Calculated properties

CaAg5AlGa in No. 63 | PET-OMat-S (machine-learned potential) | bulk modulus B 64 GPa
NbMo2S3Se3 in No. 156 | MN12-SX | density of electronic states g(E) within roughly 0.2 eV on either side of the Fermi level 0.219 states/eV per atom
Mg3ZnPb2S4Se2 in No. 1, ε_biax = -1.5% in the (001) plane | HSE06 | maximum distance from Mg to its first-shell neighbors 2.647 angstrom | strain perpendicular to the (001) plane 1.893 %
Ba2RuCdN in No. 123, fixed Ba2RuZnN cell | HSE06 | density of electronic states g(E) within roughly 0.2 eV on either side of the Fermi level 0.463 states/eV per atom | polycrystalline shear modulus in the Voigt-Reuss-Hill approximation 31.56 GPa | E_VRH 81.61 GPa | elastic stiffness coefficient c11 108.0 GPa | elastic stiffness coefficient c12 13.88 GPa | elastic stiffness coefficient c13 32.34 GPa
In3Y3RhCuZn in No. 190 | MACE-MPA-0 (machine-learned potential) | elastic stiffness coefficient c44 56.23 GPa | Poisson's ratio ν_H in the Hill approximation 0.312 | longitudinal wave speed c_L in a polycrystal 4.150 km s⁻¹ | transverse acoustic velocity v_T in polycrystalline form 2.171 km s⁻¹ | Debye temperature from elastic constants 259.2 K
C10H10F6BrN2P in No. 12 | HSE06+D3 | calculated minimum direct band gap 5.401 eV
Y4P3 in R-3m, at 4 GPa | r2SCAN | average volume per atom 23.9 Å3/atom
Mn4SnC2As in No. 187 | PET-OMat-S (machine-learned potential) (remark: not the ground state; without LO-TO splitting) | ω_max(Γ) 560 1/cm
CaBPO5 in No. 154 | MACE-MPA-0 (machine-learned potential) | average volume per atom 11.0 Å3/atom [observed: volume = 10.65 Å³/atom (diffraction)]
Fe7Ni in No. 47, ε_biax = +1% in the (100) plane | PET-OMat-S (machine-learned potential) | average volume per atom 11.6 Å3/atom
CsCl-type TiCo | LDA (remark: doubtful) | average volume per atom 12.2 Å3/atom
scheelite-type ScVO4 in No. 88, ε_biax = +0.5% in the (001) plane | HSE06 | average volume per atom 10.5 Å3/atom [observed: unstrained ScVO4 (I41/amd): volume = 11.79 Å³/atom (296 K, diffraction)]
SrZrN2 in No. 122 | r2SCAN | average volume per atom 17.9 Å3/atom
CrMo2C2 in No. 166 | HISS | calculated VBM–CBM gap 0.00 eV
Ta2Mo8AlNi in No. 2 | PET-OMat-S (machine-learned potential) | polycrystalline shear modulus in the Voigt-Reuss-Hill approximation 75.26 GPa | E_VRH 201.8 GPa | Poisson's ratio ν_H in the Hill approximation 0.341 | longitudinal wave speed c_L in a polycrystal 5.405 km s⁻¹ | transverse acoustic velocity v_T in polycrystalline form 2.657 km s⁻¹ | Debye temperature from elastic constants 354.2 K
Ag in No. 225 | PBEsol | elastic stiffness coefficient c44 53.32 GPa | Poisson's ratio ν_H in the Hill approximation 0.367 | longitudinal wave speed c_L in a polycrystal 3.922 km s⁻¹ | transverse acoustic velocity v_T in polycrystalline form 1.800 km s⁻¹ | Debye temperature from elastic constants 236.6 K [observed: C44 = 43.7 GPa (single crystal, 293 K, isothermal), Poisson's ratio = 0.367 (fcc), longitudinal speed of sound = 3660 m/s, transverse speed of sound = 1.61 km/s (polycrystal, 295 K), Debye temperature = 225 K (fcc)]
VNiSi in No. 62 | rSCAN (remark: doubtful: it includes the strain energy of another functional's geometry) | formation energy -0.60 eV atom⁻¹
HfNbCSn in No. 164 | PET-OMAD-S (machine-learned potential) | formation energy -0.69 eV atom⁻¹
Zr4Pd4Cu4Ga2AlIn in No. 121 | PET-OMAD-S (machine-learned potential) | formation energy -0.56 eV atom⁻¹
IrPd3 in No. 221 | SOGGA | bulk modulus B 261 GPa
Pd2Pt2Si in No. 65 | PBEsol | formation energy -0.47 eV atom⁻¹
Au2Ag6Bi in No. 71, +2.25% shear, axes [100] and [001] | PBEsol | E(ε) − E(0) 1.327 meV per atom | shear stress σ_s 1.026 GPa
Pd4MnNi4 in I4/mmm | SevenNet-0 (machine-learned potential) | elastic stiffness coefficient c44 77.92 GPa | Poisson's ratio ν_H in the Hill approximation 0.366 | longitudinal wave speed c_L in a polycrystal 4.564 km s⁻¹ | transverse acoustic velocity v_T in polycrystalline form 2.099 km s⁻¹ | Debye temperature from elastic constants 298.7 K
TiRu4Al3 in No. 123 | r2SCAN | a-axis length 6.003 angstrom | unit-cell edge length c 3.014 angstrom | D_calc 8.152 g cm⁻³ | nearest-neighbor distance averaged over all atoms 2.593 angstrom
BaCa3Ge4O12 in No. 6 | HSE06 | calculated minimum direct band gap 3.041 eV
MnVRh10 in No. 44 | OFR2 (remark: not the ground state) | net magnetic moment μ 0.14 μ_B/atom
NiPbF6 in No. 148 | r2SCAN | calculated VBM–CBM gap 1.06 eV
TiW2CrN4 in P3m1, -3.6% biaxial strain in the (0001) plane | optPBE-vdW | density of electronic states g(E) within roughly 0.4 eV on either side of the Fermi level 0.490 states/eV per atom
FeCo3Al2 in P4/mmm, +1% uniaxial strain along [001], other dimensions held | PBEsol+SOC | density of electronic states g(E) within roughly 0.2 eV on either side of the Fermi level 0.404 states/eV per atom | highest spin moment of any atom 2.769 μ_B | maximum absolute site-resolved orbital moment m_orb 0.051 μ_B
GaAl3BAs5 in No. 160 | HSE06 | calculated VBM–CBM gap 1.03 eV
In4Ga3AlAs8 in P-4m2, +1.5% uniaxial strain along [110] | HSE06 | a-axis length 4.179 angstrom | unit-cell edge length c 23.53 angstrom | D_calc 5.234 g cm⁻³ | nearest-neighbor distance averaged over all atoms 2.524 angstrom | shortest In–neighbor distance in the first coordination shell 2.622 angstrom | maximum distance from In to its first-shell neighbors 2.625 angstrom
C4F12O5Sb2 in C2/c | r2SCAN+D3(BJ) | shortest C–neighbor distance in the first coordination shell 1.252 angstrom | maximum distance from C to its first-shell neighbors 1.339 angstrom